formula; symmetry; case; experiment; method; volume [Å³ per atom]
Ba2IrZnN; P4/mmm; [110] axis strained uniaxially by +2%; -; r2SCAN+SOC; 26
B2 PdIn; -; [110] axis strained uniaxially by -1.6%; -; DFT (PBEsol); 17
C; R-3m; +3.6% uniaxial strain along [0001]; unstrained C (Fd-3m): volume 5.67 Å³/atom (313 K, diffraction); vdW-DF-C09; 9
Cs3RbLi2P2; Pm; -; -; hybrid DFT (HSE06); 35
ZnHfN2; P3m1; -; -; MS0; 12
AuRhSe2; R-3m; -; -; DFT (r2SCAN); 22
Li3AuCl4; R3m; -; -; hybrid DFT (HSE06); 22
PtCu2Al; F-43m; -; -; EAM (force field); 13